According to r2SCAN+rVV10, ZnNiF₆ (P312) has a volume of 12.6 Å³/atom.
According to r2SCAN, Sr₃Sb₂O₃ (P6₃mc) has a net magnetic moment of 0.00 μB/atom.
According to r2SCAN, Si: silicon with 1 As and 1 Sb added, and 3 Si removed, in charge state −1, structure 7a8b4c has an energy from the start of -0.64 eV.
According to r2SCAN, CaPtGe₃ (I4mm) has a density of 7.59 g/cm³, an energy above competing phases of 38 meV/atom, a cohesive energy of 4.47 eV/atom and a states at Fermi level of 0.28 per eV per atom.
According to r2SCAN+D4, GeSe (R-3m) has a formation energy of -0.24 eV/atom. As measured, GeSe (Pnma) has a formation enthalpy of -50.3 kJ/mol (298.15 K, fluorine combustion calorimetry).
At the r2SCAN level, the (001) surface of CeMg2Si2-type BaPd₂As₂ shows a surface energy of 0.62 J/m2.
According to G₀W₀@r2SCAN, Li2ZnGeO4 (I-4) has a calculated band gap by G0W0 of 6.06 eV.
At the r2SCAN level, LuOsGe (P-62m) shows a volume of 17.2 Å³/atom.
According to PBE, LaCoSi (P4/nmm) has a density of 6.23 g/cm³, an energy above competing phases of -72 meV/atom, a cohesive energy of 5.29 eV/atom and a states at Fermi level of 0.45 per eV per atom.
At the HSE06 level, TlEr₃(C₂O₄)₂(HPO₃)₄·8H₂O (P1) (remark: 4f levels left out) shows a calculated band gap with spin-orbit coupling of 4.37 eV.
According to r2SCAN, an equimolar monolayer of CH₃, fluorine and hydrogen on the silicon (111) surface under a strain of −1.5% has an ionisation potential of 4.74 eV and an electron affinity of 4.12 eV.
According to r2SCAN-D4, CHCl2I has a lattice energy of 51.8 kJ/mol, a molar volume of 71.6 cm³/mol and a density of 2.94 g/cm³.
According to r2SCAN hyperfine tensors, VV⁰ in 3C-SiC with back Sn, 3.25% ¹³C and 0.5% ²⁹Si has a nuclear memories per centre of 0.495.
At the r2SCAN+rVV10 level, PbHfF₈ (Cmmm) shows a volume of 13.5 Å³/atom.
At the r2SCAN level, 3R-AgScO₂ shows an electronic permittivity by r2SCAN of 5.38.
At the r2SCAN level, FeSnSb (Fmmm) shows a net magnetic moment of 0.80 μB/atom.
At the LDA level, full-Heusler Ni₂ZrSn (compare: mixture) shows a volume in LDA of 14.68 Å³ per atom and a formation energy in LDA of -0.563 eV per atom. Experimentally, Ni2ZrSn (Fm-3m) has a volume of 15.38 Å³/atom (diffraction).
According to r2SCAN+rVV10, Y2GeI2 (R3m) has a calculated band gap of 0.24 eV.
According to r2SCAN, F|Ge2|F at +1.6% strain with 5×10¹² electrons per cm² has a Stark shift of the gap of -9 meV.
According to r2SCAN+D4, AgAlSeS (I2₁2₁2₁) has a density of 4.53 g/cm³ and an energy above competing phases of 4 meV/atom.
According to optB86b-vdW, CuCdI₃ (R-3m) has a volume of 32.0 Å³/atom.
At the r2SCAN+rVV10 level, BaCoRuAs2 (I-4m2) shows a volume of 20.2 Å³/atom.
According to r2SCAN, Ni₄Al₃Si₅ (R3m) has a formation energy of -0.51 eV/atom.
At the r2SCAN level, the (310) surface of HfZr₂ (C2/m) shows a work function of 3.82 eV.